Computed values

* NaCa2ScBr8 (P2/m): r2SCAN+rVV10 E_form -2.07 eV per atom
* ScCoGe (Pnma): r2SCAN meta-GGA E_form -0.69 eV per atom
* tetragonal RuOF (No. 84): r2SCAN meta-GGA E_form -1.39 eV per atom
* rhombohedral C16H24CoKO10 (No. 146): r2SCAN+rVV10 E_form -0.45 eV per atom
* LaSi3 (P63/mmc): r2SCAN meta-GGA E_form -0.39 eV per atom
* monoclinic Bi2Ge2O7 (No. 12): r2SCAN meta-GGA E_form -1.58 eV per atom
* hexagonal La5In3Br (No. 193): r2SCAN meta-GGA E_form -0.84 eV per atom
* Nb3W3Mo2 (Immm): r2SCAN meta-GGA E_form -0.08 eV per atom
* orthorhombic Mg6Pt (No. 63): r2SCAN meta-GGA E_form -0.35 eV per atom [experimental value: Mg6Pt (F-43m): formation enthalpy = -206.5 kJ/mol (powder, 298 K, solution calorimetry)]
* trigonal AcRhPuO6 (No. 149): r2SCAN meta-GGA E_form -2.53 eV per atom
* orthorhombic AuGe2SiP4 (No. 42): r2SCAN meta-GGA E_form -0.04 eV per atom
* cubic Sc12Co6In (No. 204): r2SCAN meta-GGA E_form -0.22 eV per atom